{"formula": "Sn3Si2GeN8", "sg": "Cm", "case": "at 10 GPa", "xc": "DFT (r2SCAN)", "calculated minimum direct energy gap [eV]": 1.860}
{"formula": "NiCoAs", "sg": "P4/nmm", "xc": "hybrid DFT (HSE06)", "remark": "doubtful: it includes the strain energy of another functional's geometry", "total-energy difference E − E_P6̄2m [meV/atom]": -33.50}
{"formula": "Al₃CoTi₂", "sg": "P6₃/mmc", "xc": "optB86b-vdW+SOC", "average DOS within approximately ±0.4 eV of the Fermi level [states/eV per atom]": 0.988, "largest atomic spin magnetic moment [μB]": 0.474, "maximum magnitude of the site-projected orbital moment [μB]": 0.021}
{"formula": "ZrNbN", "sg": "P4/nmm", "xc": "PET-OMat-S (machine-learned potential)", "volume [Å³ per atom]": 15}
{"formula": "Au3Ga2", "sg": "P-3m1", "xc": "DFT (r2SCAN)", "cell parameter a [angstrom]": 4.413, "cell parameter along the c axis [angstrom]": 5.564, "volumetric mass density [g/cc]": 12.92, "mean distance to the closest neighbouring atom [angstrom]": 2.633}
{"formula": "SnIn₅Ru₆", "sg": "Cmmm", "case": "(001) plane strained biaxially by +2%", "xc": "DFT-PBEsol", "average DOS within approximately ±0.4 eV of the Fermi level [states/eV per atom]": 0.973, "E_strained − E_unstrained [meV/atom]": 9.860, "half-trace of the in-plane stress tensor (compression negative) [GPa]": 4.930}
{"formula": "Ni₄AuCo₃", "sg": "Cm", "xc": "DFT-PBEsol", "mean bond length between the Au site and its 12 nearest neighbours [angstrom]": 2.572}
{"formula": "In₂HgPt₃", "sg": "P4/mmm", "case": "+4.5% biaxial strain parallel to (001), zero out-of-plane strain", "xc": "DFT (r2SCAN)", "calculated band gap [eV]": 0.0}
{"formula": "Cd₄PbSe₅", "sg": "R3m", "case": "at the lattice parameters of PbCd₄S₅", "xc": "hybrid DFT (HSE06)", "calculated band gap [eV]": 1.8}
{"formula": "Ga₂MgSr₂As₄", "sg": "C2/m", "xc": "DFT (r2SCAN)", "cell parameter a [angstrom]": 15.61, "unit-cell edge length b [angstrom]": 4.004, "cell parameter along the c axis [angstrom]": 7.332, "volumetric mass density [g/cc]": 4.896, "mean distance to the closest neighbouring atom [angstrom]": 2.648, "lattice parameter β (conventional cell) [°]": 109.0}
{"formula": "C₄H₅AsO₄S", "sg": "P1̄", "xc": "HSE06+D3(BJ)", "calculated band gap [eV]": 3.9}
{"formula": "TaMo₂TiSi₄", "sg": "Pmm2", "case": "+2.4% biaxial strain parallel to (100), zero out-of-plane strain", "xc": "DFT (r2SCAN)", "mean distance to the closest neighbouring atom [angstrom]": 2.627, "shortest Si–neighbor distance in the first coordination shell [angstrom]": 2.589, "distance from silicon to the furthest atom in its first coordination sphere [angstrom]": 3.123}
{"formula": "pyrite-type IrO₂", "case": "(001) plane strained biaxially by +1.5%", "experiment": "unstrained IrO2 (P42/mnm): volume = 10.68 Å³/atom (diffraction)", "xc": "DFT (r2SCAN)", "volume [Å³ per atom]": 10}
{"formula": "phenanthrene (C₁₄H₁₀)", "case": "pressure: 1.5 GPa", "xc": "HSE06+D3(BJ)", "minimum optical phonon frequency ω_min at the Γ point (imaginary modes negative) [cm-1]": 40.15}
{"formula": "In₂Au₃Pd₃", "sg": "Pmmm", "case": "under uniaxial strain of -1% in the [001] direction", "xc": "DFT (r2SCAN)", "R at 589 nm [%]": 60.41, "589 nm refractive index": 2.367, "imaginary refractive index (589 nm)": 3.546, "193 nm refractive index": 1.454, "imaginary refractive index (193 nm)": 1.757}
{"formula": "C₁₄H₁₄Cl₂HgN₂O", "sg": "P1̄", "xc": "mTASK", "calculated band gap [eV]": 2.8}
{"formula": "CoBa₂B₂O₆", "sg": "R3̄m", "case": "(0001) plane strained biaxially by +2.4%", "xc": "DFT (r2SCAN)", "εzz (z normal to the (0001) plane) [%]": -1.941}
{"formula": "Zn₃Ni₂Nb", "sg": "P4/mmm", "xc": "hybrid DFT (HSE06)", "calculated band gap [eV]": 0.0}
{"formula": "RbCl2", "sg": "I4/mmm", "case": "+3% biaxial strain in the (110) plane", "xc": "HISS", "volume [Å³ per atom]": 41}
{"formula": "ZnHg₃Mg₂S₆", "sg": "P3m1", "xc": "mBJ", "hole effective mass mh* harmonically averaged over directions [m0]": 0.568}
{"formula": "Cd₃BeS₄", "sg": "I4̄2m", "xc": "PET-OMAD-S (machine-learned potential)", "volume [Å³ per atom]": 22}
{"formula": "NbBiPb₂O₆", "sg": "C2/m", "xc": "DFT-PBEsol", "formation enthalpy [eV per atom]": -1.8}
{"formula": "CaSnN2", "sg": "P4/nmm", "experiment": "CaSnN2 (R-3m): band gap = 2.3 eV (UV-vis diffuse reflectance)", "xc": "r²SCANh", "calculated band gap [eV]": 1.6}
{"formula": "Al₅C₃N", "sg": "P6₃mc", "experiment": "a = 3.285, c = 21.65 Å (E9_4), density = 3.039 g/cm³ (X-ray density, X-ray diffraction)", "xc": "DFT (r2SCAN)", "cell parameter a [angstrom]": 3.287, "cell parameter along the c axis [angstrom]": 21.66, "volumetric mass density [g/cc]": 3.031, "mean distance to the closest neighbouring atom [angstrom]": 1.921}
{"formula": "HgCdAgBSe₄", "sg": "I4̄", "xc": "DFT-PBEsol", "volume [Å³ per atom]": 23}
{"formula": "Cd₇S₂Se₂Te₃", "sg": "R3m", "xc": "DFT-PBEsol", "volume [Å³ per atom]": 30}
{"formula": "wurtz-stannite ZnCu₂GeSe₄", "case": "(100) plane strained biaxially by -1.6%", "experiment": "unstrained ZnCu2GeSe4 (I-4): band gap = 1.38 eV (powder, diffuse reflectance)", "xc": "r²SCANh", "calculated band gap [eV]": 0.9}
{"formula": "Pt₉RuW₂", "sg": "P4/mmm", "xc": "PET-OMat-S (machine-learned potential)", "formation enthalpy [eV per atom]": -0.1}
{"formula": "TiSc₂Mg₂", "sg": "I4/mmm", "case": "strained +1.5% in shear between [001] and [110]", "xc": "BLYP", "average DOS within approximately ±0.2 eV of the Fermi level [states/eV per atom]": 0.886}
{"formula": "InSeO3Cl", "sg": "P21/m", "xc": "B1WC", "calculated band gap [eV]": 3.9}
{"formula": "BaSi₇P₁₀", "sg": "P1", "case": "(001) plane strained biaxially by -1.6%", "xc": "PBEsol+D3", "calculated band gap [eV]": 0.6}
{"formula": "AuKH₃", "sg": "I4/mmm", "xc": "evGW0@r²SCAN", "calculated band gap [eV]": 3.1}